Formula	Symmetry	Case	Method	Atomic volume [A^3/atom]	experiment
YBiO2S	P3m1	-	DFT-PBEsol	17.1	-
cubic ThO₂	-	-1.5% [111] uniaxial strain	PET-MAD-S 1.6+D3(BJ) (machine-learned potential)	14.5	unstrained ThO2 (Fm-3m): volume 14.57 Å³/atom (diffraction)